{"compound": "MgLa2HfO6", "space_group": "R-3", "method": "PBEsol", "frequency of the lowest Γ-point optical mode (negative values denote imaginary frequencies) [cm^-1]": -61.51, "orientationally averaged electronic relative permittivity εr,∞": 4.750, "long-wavelength refractive index n∞ averaged over polarisation directions": 2.179, "birefringence (ne − no)": -0.102}
{"compound": "germanium diselenide", "space_group": "No. 92", "method": "LDA", "harmonic average of the effective mass of holes over crystal directions [mₑ]": 0.587, "median of the energy distribution of optical transitions [eV]": 3.620}
{"compound": "zinc germanium arsenide", "space_group": "No. 43", "observed": "ZnGeAs2 (I-42d): volume 22.40 Å³/atom (diffraction)", "method": "PBEsol", "atomic volume [Å³/atom]": 22.4}
{"compound": "Pb₂H₂Cl₄", "space_group": "No. 14", "method": "LDA", "harmonic average of the effective mass of holes over crystal directions [mₑ]": 1.188}
{"compound": "Sr₂Mn₄GaSi₃", "space_group": "No. 38", "method": "PBEsol", "atomic volume [Å³/atom]": 17.5}
{"compound": "ZnCd2HgS4", "space_group": "I-42m", "method": "PBEsol", "harmonic average of the effective mass of holes over crystal directions [mₑ]": 0.225, "median of the energy distribution of optical transitions [eV]": 5.017}
{"compound": "TiWMoCo", "space_group": "No. 44", "system": "+1% uniaxial strain along [010]", "method": "EAM (force field)", "atomic volume [Å³/atom]": 15.4}
{"compound": "InGa₂BSb₄", "space_group": "No. 115", "method": "LAK", "remark": "doubtful: it includes the strain energy of another functional's geometry", "ΔEf [eV per atom]": 0.03}
{"compound": "Mn5Al6", "space_group": "Immm", "method": "PBEsol", "compression modulus [GPa]": 127}
{"compound": "CuAlSTe", "space_group": "No. 5", "method": "PBEsol", "remark": "doubtful: it relaxed to a cell whose proportions differ from the given one's by over 8%", "theoretical band-gap energy [eV]": 0.71}
{"compound": "AlWMo2Co12", "space_group": "P-6m2", "method": "PBEsol", "atomic volume [Å³/atom]": 11.0}
{"compound": "indium monoselenide", "system": "free-standing 2D crystal, +1.6% uniaxial strain along a shortest lattice vector", "method": "PBE0@PBE", "ionization potential (IP) [eV]": 6.70}
{"compound": "PdSBr", "space_group": "C2/m", "system": "+1.5% biaxial strain in the (001) plane", "method": "r²SCAN+rVV10", "atomic volume [Å³/atom]": 23.2}
{"compound": "Cu₂ZnGaTe₄", "space_group": "No. 39", "method": "LDA", "remark": "doubtful: it includes the strain energy of another functional's geometry", "total energy with respect to the I4̄2m-ordered phase [meV per atom]": 13.84}
{"compound": "CsMnFeCl₆", "space_group": "No. 149", "method": "MACE-MPA-0 (machine-learned potential)", "remark": "not the ground state; without LO-TO splitting", "highest Γ-point phonon frequency [cm^-1]": 254}
{"compound": "Sc₂In₂GaN₅", "space_group": "No. 160", "method": "r2SCAN", "a-axis lattice constant [Å]": 3.204, "unit-cell parameter c [Å]": 38.94, "ρ_calc [g/cm^3]": 6.611, "average distance from each atom to its closest neighbor [Å]": 2.244}